Calculated properties

defect chalcopyrite zinc indium selenide, +1% biaxial strain in the (001) plane / PET-OMAD-S (machine-learned potential) / volume 26.7 Å³/atom [observed: unstrained ZnIn2Se4 (I-4): volume = 26.60 Å³/atom (diffraction)]
chromium titanium hafnium nitride (CrTiHfN3) [#107] / GGA-PBEsol / volume 10.0 Å³/atom